TlSe-type indium monotelluride, (100)-oriented surface, t<sub>film</sub> = 4.3 Å
functional: DFT (LDA)
calculated band gap: 0.54 eV
experimental value: bulk InTe (I4/mcm): band gap 0.22 eV (polycrystal, optical absorption)

Ta2CuS4 [P3m1], P substituting for S (site 3 of 4), 1 in 16
functional: DFT-PBEsol
remark: doubtful
density of states within about 0.4 eV of the Fermi level: 0.407 states/eV per atom

Si<sub>5</sub>C [Imm2], (100)-oriented surface, t<sub>film</sub> = 3.5 Å
functional: WC
ionization energy: 5.08 eV

Ga<sub>3</sub>InSe<sub>3</sub>S [P3m1]
functional: PBE+D3
calculated widest gap near the Fermi level: 0.701 eV
calculated gap between filled and empty levels: 0.701 eV

InAlO3 [R3c], neutral O vacancy, 40-atom cell, from the pure elements
functional: MACE-MPA-0 (machine-learned potential)
formation energy: 5.38 eV

IrAsI [P3m1], 2D slab, N = 4 layers
functional: PBE+D3(BJ)
mean distance to the nearest neighbour: 2.560 Å
mean spacing of the layers: 5.380 Å

Sn<sub>2</sub>CdO<sub>3</sub> [C2/m], nitrogen on the oxygen site (N<sub>O</sub>) (next to 1 Cd and 3 Sn), 1 out of 18
functional: PBE+D3(BJ)
net spin moment of the cell: 1 μB
largest spin moment on one atom: 0.115 μB

Hf<sub>2</sub>Se<sub>3</sub>S [Cm], 2D slab, 1 layer thick
functional: DFT-PBEsol
ionization energy: 5.58 eV

Pt<sub>2</sub>VSe<sub>6</sub> [C2/m]
functional: r²SCAN+rVV10
remark: doubtful: the cell's symmetry or starting geometry may have kept it from a lower structure
density of states within about 0.2 eV of the Fermi level: 0.344 states/eV per atom
spin polarisation near the Fermi level: 45.83 %
largest spin moment on one atom: 1.697 μB

B35 iron germanide, (10-10)-oriented surface, t<sub>film</sub> = 7.2 Å
functional: DFT-PBE
surface energy: 1.32 J/m²

Al<sub>2</sub>GaB<sub>3</sub>N<sub>6</sub> [Cm], neutral boron-site vacancy (V<sub>B</sub>) (site 2 of 3), simulation box of 36 atoms
functional: r²SCAN+D4
remark: doubtful: the moment doesn't fit the electron count, so bands are partly filled on this k-mesh
net spin moment of the cell: 2.313 μB
largest spin moment on one atom: 0.650 μB

tetragonal GeS2 [I-42d], (110) surface, 9.8 Å film
functional: DFT (r2SCAN)
ionization energy: 6.91 eV

Nb<sub>2</sub>TiN<sub>3</sub> [Cmcm], (010)-oriented surface, t<sub>film</sub> = 22.9 Å
functional: vdW-DF-C09
density of states within about 0.2 eV of the Fermi level: 0.409 states/eV per atom

TaSTe [I-4m2]
functional: DFT-PBEsol
lattice constant a: 7.383 Å
lattice constant c: 10.44 Å

NiTiSi<sub>2</sub> [Pmn2<sub>1</sub>]
functional: DFT-PBEsol
volume: 12.7 Å³ per atom

cadmium tin arsenide (CdSnAs<sub>2</sub>) [R-3m], (11-20)-oriented surface, t<sub>film</sub> = 4.0 Å
functional: optB88-vdW
remark: doubtful: it includes the strain energy of another functional's geometry
surface energy: 0.40 J/m²

V<sub>4</sub>MoSi<sub>3</sub> [I4/mcm]
functional: DFT-PBEsol
volume: 13.0 Å³ per atom

Bi2Sb2TeSe5, sheet
functional: hybrid DFT (HSE06)
calculated band gap: 1.08 eV

Zn<sub>2</sub>SrSb<sub>2</sub> [P-3m1], neutral strontium-site vacancy (V<sub>Sr</sub>), simulation box of 30 atoms
functional: PBE+D3
density of states within about 0.4 eV of the Fermi level: 0.220 states/eV per atom

NbTaNaKO<sub>6</sub> [F-43m]
functional: revTPSS
volume: 12.7 Å³ per atom

calcium iodide (CaI<sub>2</sub>) [Pnnm], (001)-oriented surface, t<sub>film</sub> = 6.8 Å
functional: HSE06@PBE
electron affinity: 2.01 eV

In2SeS [R3m], sheet, 1 layer
functional: DFT (LDA)
remark: doubtful
ionization energy: 6.33 eV

BiSbBr6 [R3]
functional: PET-OMAD-S+D3(BJ) (machine-learned potential)
formation energy: -0.92 eV per atom

perovskite AlTi<sub>3</sub>C, lead on the aluminum site (Pb<sub>Al</sub>), with 25% lead
functional: optB88-vdW
density of states within about 0.4 eV of the Fermi level: 0.833 states/eV per atom